Simulation summary

TiBa3S5 [I4/mcm] / an optimally tuned hybrid with spin-orbit coupling / calculated band gap 2.75 eV
Ni5Bi4S4 [Fmm2] / r2SCAN+rVV10 / volume 18.7 Å³/atom
SnIr3Li3C [R3] / r2SCAN meta-GGA / formation energy -0.10 eV/atom
Ba2Mn2NiSb4 [P4mm] / DFT (PBE) / volume 26.9 Å³/atom
MoHg3O4 [C2/m] / r2SCAN+D4 / net magnetic moment 0.00 μB/atom
Li2ZnGeS4 [I-4] / HSE06 hybrid DFT / volume 20.2 Å³/atom; vs measured: Li2ZnGeS4 (Pc): volume = 19.84 Å³/atom (296 K, diffraction)
ThMn4Ni3O12 [Im-3] / r2SCAN+U / largest atomic moment 3.12 μB / magnetisation 0.46 T / size of the spin polarisation at Fermi level 100 % / lead of parallel spins over the best other order -21 meV per magnetic atom
MgSr2PoO6 [P21/c] / DD-r2SCANH with spin-orbit coupling / calculated band gap 3.85 eV
V2OF5 [P1] / r2SCAN+U / volume 12.5 Å³/atom
KTaI6 [F-43m] / HSE06 hybrid DFT / calculated least direct gap 1.69 eV
Na2C3O7 [P-1] / r2SCAN meta-GGA / volume 13.9 Å³/atom
BeCr2O7 [P42/m] / r2SCAN+U / volume 24.9 Å³/atom
Sn2InLa2 [Immm] / r2SCAN meta-GGA / density 6.91 g/cm³ / energy above competing phases 53 meV/atom / cohesive energy 4.12 eV/atom / states at Fermi level 0.65 per eV per atom
Zn4KAs3 [P4/mmm] / HSE06 hybrid DFT / calculated least direct gap 0.79 eV
SiPH6I [Pmn21] / r2SCAN+D4 / formation energy -0.07 eV/atom
CsTlF3 [Fm-3m] / HSE06 hybrid DFT / calculated least direct gap 3.75 eV
NiBaS2 [P4/nmm] / r2SCAN+rVV10 / formation energy -1.46 eV/atom
Ga2LiNaTe4 [I-4] / HSEsol / formation energy -0.69 eV/atom
Ta3LiB6 [P-1] / DFT (PBE) / formation energy -0.60 eV/atom
Co3V2NbSb3 [Imm2] / DFT (PBE) / formation energy -0.21 eV/atom
L10 IrV [P4/mmm] / DFT (PBE) / shear modulus 125.3 GPa / Young's modulus 326 GPa
Li2GeO3 [P21/c], ion: Li, by: vacancy, directions: 1 / a learned potential (on structures that it relaxed and DFT didn't) / migration barrier for Li by vacancies, by a learned potential 0.36 eV
InAg2Mg3Sm3 [P-62m] / DFT (PBE) / volume 25.4 Å³/atom
U2Fe3Rb2O10 [P1] / r2SCAN+U / volume 15.0 Å³/atom
CuAlSeS [Pnma] / DFT (PBE) / net magnetic moment 0.00 μB/atom
BeEu2Si3 [Imm2] / r2SCAN meta-GGA / net magnetic moment 0.00 μB/atom
MoCrLiCl7 [P2/c] / r2SCAN meta-GGA / density 2.46 g/cm³ / energy above competing phases 13 meV/atom / cohesive energy 3.48 eV/atom
rorisite (CaClF) / HSE06 hybrid DFT / calculated least direct gap 7.27 eV
CrMgN2 [P63/mmc] / r2SCAN meta-GGA / volume 8.7 Å³/atom
rhombohedral Sn2K2O3 [R-3m] / r2SCAN meta-GGA / density 4.05 g/cm³ / energy above competing phases -65 meV/atom; vs measured: density = 3.98 g/cm³ (rhombohedral)
Bi2Zn2Ba [I4/mmm], spin polarisation off / r2SCAN meta-GGA / formation energy -0.45 eV/atom
ZnLiPS4 [I41] / r2SCAN meta-GGA / volume 21.4 Å³/atom; vs measured: ZnLiPS4 (I-4): volume = 20.96 Å³/atom (diffraction)